{"compound": "Hf₂ZrNbN₄", "space_group": "Pmmm, orthorhombic", "method": "MACE-MPA-0 (machine-learned potential)", "bulk elastic modulus [GPa]": 272}
{"compound": "cubic antiperovskite Ca₃NBi", "method": "r²SCAN", "Hill-averaged shear modulus GH [GPa]": 51.46, "Hill Young's modulus EH [GPa]": 119.7, "elastic constant C11 [GPa]": 125.8, "elastic constant C12 [GPa]": 25.98, "elastic constant C44 [GPa]": 52.52, "ν_VRH": 0.163}
{"compound": "TiTa4", "space_group": "R-3m", "system": "-2.4% biaxial strain in the (0001) plane", "method": "PBEsol+SOC", "density of states within about 0.2 eV of the Fermi energy [states/eV per atom]": 1.583}
{"compound": "Hf2CN", "space_group": "I41/amd", "method": "WC", "calculated band gap [eV]": 0.00}
{"compound": "InAlNSb", "space_group": "P3m1, trigonal", "method": "PET-OMat-S (machine-learned potential)", "remark": "without LO-TO splitting", "highest optical phonon frequency at Γ [1/cm]": 642}
{"compound": "ZnTa2N4", "space_group": "Fd-3m", "method": "LDA", "formation energy per atom [eV/atom]": -1.36}
{"compound": "TiSnO₄", "space_group": "I4₁md, tetragonal", "method": "MS-B86bl", "ΔH_mix relative to SnO₂ (P42/mnm) and TiO₂ (P42/mnm) [meV/atom]": 39.24}
{"compound": "CuGaSi₂O₆", "space_group": "R32, rhombohedral", "method": "HSE", "calculated smallest valence-to-conduction band gap at the same k-point [eV]": 2.169}
{"compound": "2H-SnS2", "space_group": "P-3m1", "lab value": "highest zone-centre phonon 339 cm⁻¹ (single crystal, room-temperature far-infrared reflectivity)", "method": "rVV10", "remark": "without LO-TO splitting", "highest optical phonon frequency at Γ [1/cm]": 313}
{"compound": "Pd₃PtAg₂Ga₂", "space_group": "I4mm, tetragonal", "method": "SevenNet-l3i5 (machine-learned potential)", "volume [A^3/atom]": 15.9}
{"compound": "Cs₂NaHgF₆", "space_group": "Fm-3m, cubic", "system": "at 4 GPa", "method": "HSE", "remark": "without LO-TO splitting", "highest optical phonon frequency at Γ [1/cm]": 455}
{"compound": "MgBeSi2As4", "space_group": "I-4", "method": "HSEsol", "remark": "doubtful: it includes the strain energy of another functional's geometry", "ΔH_mix relative to MgSiAs₂ (I-42d) and BeSiAs₂ (I-42d) [meV/atom]": 48.71}